First-principles data

We ran PET-OMat-S (machine-learned potential) on Ti3Co3Ge2Si (P-62m) and found that its volume per atom is 13.5 Å³/atom.

We ran AM05 on B20 CoSi (P213) and found that its volume per atom is 10.5 Å³/atom.

When Sr2HfTiO6 (P4/mmm) (at 6 GPa) is calculated with DFT-PBEsol, the relative change in volume ΔV/V_0 is -3.072 %.

When Mn2NiAgSb2 (R3m, No. 160) is calculated with RPBE, the computed band gap is 0.00 eV.

When MnCo3 (Pmmm, No. 47) is calculated with DFT (LDA) (remark: doubtful: it includes the strain energy of another functional's geometry), the enthalpy of formation is 0.03 eV/atom.

When BaSc2HfO6 (R32) is calculated with SevenNet-l3i5 (machine-learned potential), the volume per atom is 13.5 Å³/atom.

When AuCu3-type YIn3 (Pm-3m) is calculated with DFT-PBEsol (remark: doubtful), the Fermi velocity averaged over the Fermi surface is 6.421 10⁵ m/s.

We ran PBE+D3(BJ) on HfVSSe3 (P3m1, No. 156) (-0.5% uniaxial strain parallel to [1-100]) and found that its computed band gap is 0.00 eV.

We ran DFT-r2SCAN on Cr2MnSb3 (P-3m1, No. 164) (-1% (0001) biaxial strain) and found that its computed band gap is 0.00 eV.

We ran DFT-PBEsol on a 2D sheet of Hf2ZrTi2S10 (uniaxially strained in-plane by +1%, normal to a shortest lattice vector, remaining dimensions unchanged) (remark: doubtful) and found that its conduction-band effective mass is 0.49 m₀.

When Al6PAs3Sb2 (Pmm2, No. 25) is calculated with PBEsol+D3, the enthalpy of formation is -0.33 eV/atom.

We ran DFT-PBE on cubic strontium titanium oxide (-1% (001) biaxial strain) (remark: doubtful) and found that its hole effective mass (harmonic mean over directions) is 1.188 m₀.

When Zr2Rh4AlPb (R-3m, No. 166) is calculated with DFT-PBEsol, the computed band gap is 0.00 eV.

We ran DFT (LDA) on SnSi2 (I-4m2) (-0.8% biaxial strain in the (110) plane) and found that its strain energy is 1.218 meV atom⁻¹ and its mean in-plane stress (negative in compression) is -1.020 GPa.

When alpha-cristobalite SiO2 (P41212) (+2.4% uniaxial strain along [100]) is calculated with DFT-r2SCAN, the volume per atom is 14.8 Å³/atom. When unstrained SiO2 (P41212) is measured, the volume is 14.36 Å³/atom (301 K, diffraction).

We ran SevenNet-0 (machine-learned potential) on Ga2AsBi (P3m1) (-2% uniaxial strain along [1-100]) and found that its strain energy is 1.234 meV atom⁻¹ and its axial stress under uniaxial loading (tensile positive) is -0.683 GPa.